RhAg2Ga8 [C2/m] by r²SCAN => volume 17.6 Å³ per atom
Er2Au2In [P4/mbm] by r²SCAN => volume 22.6 Å³ per atom
Mg7Bi3N2 [Cmmm] by r2SCAN+rVV10 => volume 19.4 Å³ per atom
AgCuPtF6 [P42nm] by r2SCAN+U => volume 14.1 Å³ per atom
Y4Cu2AgAl [R-3m] by r²SCAN => volume 22.4 Å³ per atom
Mg8Au [I4/mmm] by r²SCAN => volume 20.9 Å³ per atom
Y5Mo2C7 [Cmmm] by r²SCAN => volume 14.6 Å³ per atom
C15b Laves phase CaMgNi4 by r²SCAN => volume 14.0 Å³ per atom
Ti5Nb2Rh [Fmm2] by r²SCAN => volume 16.5 Å³ per atom
K2AlCl4F [P4/mmm] by r2SCAN+rVV10 => volume 24.0 Å³ per atom
Hf2RuIr [Cmcm] by r²SCAN => volume 17.5 Å³ per atom
C18H38Cl4CrO4Zn2 [P-1] by r2SCAN+rVV10 => volume 9.2 Å³ per atom
MgHf2Pt9 [P4/mmm] by r²SCAN => volume 15.8 Å³ per atom
PdIr3Se8 [C2/m] by r2SCAN+rVV10 => volume 19.9 Å³ per atom
HfGaAl [Cmmm] by r²SCAN => volume 17.2 Å³ per atom
Nb3CuN [Cmcm] by r²SCAN => volume 14.1 Å³ per atom
nickel(III) phosphate (NiPO4) [Cmcm] by r2SCAN+U => volume 10.5 Å³ per atom
Y3AuGa3 [C2/m] by r²SCAN => volume 22.5 Å³ per atom
Cs8O3Cl2 [C2/m] by r2SCAN+rVV10 => volume 37.8 Å³ per atom
Rb3HPo [Pm-3m] by r2SCAN+rVV10 => volume 35.6 Å³ per atom
Rb4KF6 [R-3c] by r²SCAN => volume 21.0 Å³ per atom
Pd12Au6Sb [R-3] by r²SCAN => volume 15.9 Å³ per atom
Y5Sb2Te2 [Cmce] by r2SCAN+rVV10 => volume 27.7 Å³ per atom
Mn8O10Cl3 [P1] by r2SCAN+U => volume 13.5 Å³ per atom [lab value: Mn8O10Cl3 (I4/mmm): volume = 13.38 Å³/atom (diffraction)]
Ni21SnB20 [Pm-3m] by r²SCAN => volume 8.6 Å³ per atom [lab value: volume = 8.80 Å³/atom (100 K, diffraction)]
Sr7Mg [Fm-3m] by r²SCAN => volume 52.0 Å³ per atom
TaNb2C2 [R-3m] by r²SCAN => volume 12.9 Å³ per atom
Tl2CuBr4 [P4/mmm] by r2SCAN+rVV10 => volume 33.3 Å³ per atom
NaLiPb2Br6 [R3] by r2SCAN+rVV10 => volume 30.6 Å³ per atom
SrAuSbSe3 [P2_1/m] by r2SCAN+rVV10 => volume 25.4 Å³ per atom
C4H10CaN2O5 [P-1] by r2SCAN+rVV10 => volume 8.3 Å³ per atom [lab value: volume = 8.92 Å³/atom (296 K, diffraction)]
Zr6Ni20P13 [P-6] by r²SCAN => volume 12.4 Å³ per atom [lab value: volume = 12.54 Å³/atom (diffraction)]